formula; space group; case; theory; remark; result; experimental value
MgSnO2; Imma; +1% uniaxial strain along [010]; SevenNet-l3i5+D3(BJ) (machine-learned potential); -; mean atomic volume 17 Å3/atom; -
monoclinic AgCrZrS4; P2/m; lattice fixed to that of AgCrZrSe4; DFT (PBE); -; "avg. NN distance rNN 2.556 Å; average first-shell bond length around the S site 2.679 Å"; -
HfZr3O8; Amm2; +1.5% biaxial strain in the (001) plane, other dimensions held; DFT (PBE); -; "avg. NN distance rNN 2.087 Å; shortest Hf nearest-neighbour distance 2.077 Å; longest Hf–neighbour distance in the first coordination sphere 2.080 Å"; -
orthorhombic TiSiO4; Cmmm; (001)-plane biaxial strain: +0.5%; DFT (PBE); -; mean atomic volume 9 Å3/atom; -
monoclinic K2BiSbS4; C2/m; -; DFT (PBEsol); -; average K-site bond length (6 nearest neighbors) 3.157 Å; -
monoclinic Ag3VO4; C2/c; (001)-plane biaxial strain: +1.5%; r2SCAN meta-GGA; -; "harmonic average of the effective mass of holes over crystal directions 1.250 m_e; strain energy 0.930 meV per atom; half-trace of the in-plane stress tensor (compression negative) 0.837 GPa"; -
orthorhombic WMo3S8; Pmm2; -; r2SCAN+D3(BJ); doubtful; conduction-band effective mass 0.70 m_e; -
rhombohedral InGaCdO4; R3m; lattice fixed to that of InGaZnO4; PBE+D3(BJ); -; computed direct band gap 0.981 eV; -
trigonal Sc2InN3; P-3m1; ε_biax = +2% in the (10-10) plane, all other strains zero; DFT (PBEsol); -; total (electronic + ionic) dielectric constant 58; -
hexagonal BiGaO3; P6_3/mmc; -; SevenNet-l3i5 (machine-learned potential); -; compression modulus 149 GPa; -
AgTlSe2; P3m1; -; WC; doubtful: it includes the strain energy of another functional's geometry; enthalpy of formation -0.1 eV per atom; -
WMoSe3Te; P3m1; -0.8% biaxial strain in the (0001) plane; rev-vdW-DF2; -; "strain energy 1.822 meV per atom; half-trace of the in-plane stress tensor (compression negative) -1.631 GPa"; -
κ-Fe3AlC; Pm-3m; -; PET-OMat-S (machine-learned potential); -; enthalpy of formation -0.2 eV per atom; -
CdZnS2; P3m1; -; DFT (PBEsol); -; "C13 46.75 GPa; C33 127.1 GPa; C44 19.83 GPa; VRH Poisson's ratio 0.345; polycrystalline longitudinal sound velocity 4.631 km/s; polycrystalline transverse sound velocity 2.250 km/s"; -
Nb4C3Si; P63/mmc; -; PET-OMAD-S (machine-learned potential); -; mean atomic volume 12 Å3/atom; -
rhombohedral Cd5S3Se2; R3m; -0.75% uniaxial strain parallel to [0001]; PBE+D4; -; conduction-band effective mass 0.09 m_e; -
MgZn3O4; Cm; -; DFT (PBE); -; enthalpy of formation -1.7 eV per atom; -
Sb2FeGaO6; R3; -; SevenNet-0 (machine-learned potential); -; "C11 123.2 GPa; C12 63.48 GPa; C13 -6.95 GPa; C33 82.73 GPa; C44 2.54 GPa"; -
cubic SrHfMoO6; F-43m; -; DFT (PBEsol); -; mean atomic volume 14 Å3/atom; -
HfMoSi; Pnma; +4.5% biaxial strain in the (001) plane; DFT-LDA; doubtful: the average over energy may be far from the value at the Fermi level itself, and can even change the other way; N(E) within ~0.4 eV of EF 0.463 states/eV per atom; -
ZrSnS4; -; freestanding sheet; DFT (PBE); -; E_vac − E_VBM 6.5 eV; -
WSeTe; -; freestanding sheet; GLLB-SC; -; harmonic average of the effective mass of holes over crystal directions 0.441 m_e; -
theta-Al2O3; -; -; DFT (PBE); -; "lattice parameter a 11.91 Å; cell parameter along the b axis 2.936 Å; c-axis lattice parameter 5.662 Å; D_calc 3.526 g/cc; avg. NN distance rNN 1.800 Å; β (conventional cell) 104.0 degrees"; a = 11.854, b = 2.904, c = 5.622 Å (neutron powder diffraction, on the paper's own axes), density 3.69 g/cm³ (θ)
AlBN2; P3m1; -1% biaxial strain in the (0001) plane; HSE06@PBE; -; computed direct band gap 6.631 eV; -
rock-salt YAs; Fm-3m; -; DFT (PBEsol); -; "lattice parameter a 5.751 Å; D_calc 5.722 g/cc; avg. NN distance rNN 2.875 Å"; a = 5.786 Å (NaCl type), density 5.59 g/cm³ (298 K)
tetragonal Pt6GeSb; I4mm; -; PET-OMAD-S (machine-learned potential); without LO-TO splitting; highest phonon wavenumber at q = 0 (without LO–TO splitting) 180 cm⁻¹; -
Cr2Cl5; C2/c; -; DFT-LDA; -; computed band gap 0.2 eV; -
B2 AlIr; Pm-3m; -; DFT-LDA; -; mean atomic volume 13 Å3/atom; -
LaRh3B; Pm-3m; -; WC; without LO-TO splitting; highest phonon wavenumber at q = 0 (without LO–TO splitting) 486 cm⁻¹; -
trigonal Au3AgIn; P3m1; -; LAK; -; N(E) within ~0.2 eV of EF 0.298 states/eV per atom; -
trigonal CdZnTe2; P3m1; -; PET-OMat-S+D3(BJ) (machine-learned potential); without LO-TO splitting; highest phonon wavenumber at q = 0 (without LO–TO splitting) 177 cm⁻¹; -
defect chalcopyrite CdGa2S4; -; -; DFT (PBEsol); -; conduction-band effective mass 0.21 m_e; electron mass 0.21 m_e (single crystal, along c, 10 K, analysis of measured exciton spectra)